Within r²SCAN, TlAs2O6 (space group P-31m) is found to have a volume of 13 Å³ per atom.
Within r²SCAN, CaO4H4(O2) (space group C2/m) is found to have a volume of 11 Å³ per atom.
CeScS2 (space group R-3m) was studied in PBE, where its volume equals 20 Å³ per atom.
Tl4Cu3O4Br2 (space group P4/mmm) was studied in r2SCAN+rVV10, where its volume equals 21 Å³ per atom.
AgPdMoCl6 (space group P21212) was studied in r2SCAN+U+rVV10, where its volume equals 23 Å³ per atom.
LiF (lithium fluoride) (space group Pm-3m) was studied in r²SCAN, where its volume equals 8 Å³ per atom. In the lab, LiF (Fm-3m) shows a volume of 8.17 Å³/atom (diffraction).
TlI7 (space group P4/mbm) was studied in r2SCAN+rVV10, where its volume equals 40 Å³ per atom.
Within r2SCAN+U, CrClF2 (space group P42/mnm) is found to have a volume of 14 Å³ per atom.
BaCu4S3 (space group P4/mmm) was studied in r²SCAN, where its volume equals 17 Å³ per atom. Measurements on BaCu4S3 (Cmcm) find a volume of 18.24 Å³/atom (diffraction).
EuRhAlH (space group P4/nmm) was studied in r²SCAN, where its volume equals 17 Å³ per atom.
Within PBE, TaOF3 (tantalum oxytrifluoride) (space group Cmcm) is found to have a volume of 16 Å³ per atom.
Cs10Ni2O4Te3 (space group Pmmm) was studied in PBE, where its volume equals 40 Å³ per atom.
Within r²SCAN, NaAuCd (space group Pnma) is found to have a volume of 23 Å³ per atom.
Within r²SCAN, LaMnGa (space group P4/nmm) is found to have a volume of 24 Å³ per atom.
V2MoRuP4 (space group Pc) was studied in r²SCAN, where its volume equals 14 Å³ per atom.
FeF4 (iron tetrafluoride) (space group P21/c) was studied in r2SCANh, where its volume equals 12 Å³ per atom.
Within r2SCAN+U, BaSrCrF6 (space group Pmmm) is found to have a volume of 21 Å³ per atom.
Within r²SCAN, FeV2S6 (space group P-31m) (no spin) is found to have a volume of 18 Å³ per atom.
Within r2SCAN+U, FrFeF3 (space group C2) is found to have a volume of 18 Å³ per atom.
Within r2SCAN+U, CsW2O6 (space group Imma) is found to have a volume of 15 Å³ per atom.
Sc2H (space group Pmc21) was studied in PBE, where its volume equals 17 Å³ per atom.
Within r²SCAN, Co2NbSn (space group Fm-3m) is found to have a volume of 15 Å³ per atom. In the lab, it shows a volume of 14.56 Å³/atom (diffraction).
K4PbO4 (space group I-42m) was studied in r²SCAN, where its volume equals 20 Å³ per atom. In the lab, K4PbO4 (P-1) shows a volume of 20.79 Å³/atom (diffraction).
Ba8Co8O23 (space group P63/mmc) was studied in r2SCAN+U, where its volume equals 14 Å³ per atom.